Computed values

Crystal & Symmetry & Case & expt. & Theory & Volume [Å³/atom] \\
\hline
NiAs-type cobalt monosulfide & P6₃/mmc & - & volume 12.66 Å³/atom (diffraction) & DFT-LDA & 11.6 \\
ordered Ga₀.₅Al₀.₅P & R3m & (0001)-plane biaxial strain: +0.75% & - & PET-OMAD-S (machine-learned potential) & 20.5 \\
CsKPdCl4 & Pmmm & -3% biaxial strain in the (001) plane & - & PET-MAD-S 1.6 (machine-learned potential) & 31.8 \\
RbCdSbBr₆ & P312 & - & - & r2SCAN+SOC & 38.3 \\
Rb₂InLaI₆ & R3 & external pressure of 1 GPa & - & HISS+SOC & 47.0 \\
Ba₃P₂O₂Se₆ & P3̄m1 & (0001)-plane biaxial strain: -1.5% & - & PET-OMat-S (machine-learned potential) & 28.3 \\
Ta₃Sc₂Zn & P4/mmm & - & - & r2SCAN+SOC & 18.7 \\
TaWS₃Te & P3m1 & - & - & SCAN+rVV10 & 20.3 \\
TiMnSb & P4/nmm & - & - & LAK & 17.9 \\
cadmium cyanamide & R3̄m & [112̄0] axis strained uniaxially by +1.5% & unstrained CdCN2 (R-3m): volume 13.10 Å³/atom (diffraction) & optB86b-vdW & 13.4 \\
Ca₂Rh₃As & R3̄m & - & - & mBEEF & 17.5 \\
IrPt₄ & I4/m & - & - & DFT (PBEsol) & 14.8 \\
Ca2EuZn2Ga & I4/mmm & - & - & r2SCAN meta-GGA & 24.8 \\
SrAgO2 & Cmmm & - & - & MACE-MPA-0 (machine-learned potential) & 16.0 \\
Pb₄ZnS₃Se₂ & I4mm & - & - & PET-OMat-S (machine-learned potential) & 26.8 \\
KRbMg₃GeP₄ & P2 & [001] axis strained uniaxially by -2.4% & - & PET-MAD-S 1.6+D3(BJ) (machine-learned potential) & 24.1 \\
SrLaO4 & Cm & - & - & MACE-MPA-0 (machine-learned potential) & 16.9 \\
WRu₄Al₃ & I4/mmm & [100] axis strained uniaxially by -2.25% & - & MACE-MPA-0 (machine-learned potential) & 13.9 \\
TiNbMoAl & P4mm & - & - & HSEsol & 16.0 \\
Ir4BiSb3P4 & P1 & - & - & HSE06 hybrid DFT & 18.6 \\
L12 Ag₃In & - & - & volume 17.79 Å³/atom (diffraction) & PET-MAD-S 1.6 (machine-learned potential) & 18.4 \\
CsLi₂Sb & Pmmn & - & - & r2SCAN meta-GGA & 32.0 \\
HgP₂ & Pna2₁ & [001] axis strained uniaxially by +0.75% & - & DFT (PBEsol) & 22.6 \\
In₂SiS & R3̄m & - & - & HSE06 hybrid DFT & 21.8 \\
CoPtCu₁₀ & C2/m & - & - & DFT (PBEsol) & 11.6 \\
YIn2GaN4 & P3m1 & - & - & MS0 & 15.2 \\
InGa2Al3As6 & P3m1 & - & - & PET-OMAD-S (machine-learned potential) & 23.7 \\
lead tetrafluoride & I4/mmm & (001)-plane biaxial strain: +1.5% & unstrained PbF4 (I4/mmm): volume 14.48 Å³/atom (diffraction) & PET-OMat-S+D3(BJ) (machine-learned potential) & 15.7 \\
TiMoAu & P4/nmm & - & - & SevenNet-0 (machine-learned potential) & 16.5 \\
Sn₂ZnN & C2/m & - & - & HSE06 hybrid DFT & 18.2 \\
Cs₂RuBr₂Cl₄ & I4/mmm & - & - & r2SCAN meta-GGA & 31.8 \\
ordered Ba₀.₅Sr₀.₅FeO₃ & Fm3̄m & - & - & r2SCAN meta-GGA & 11.8 \\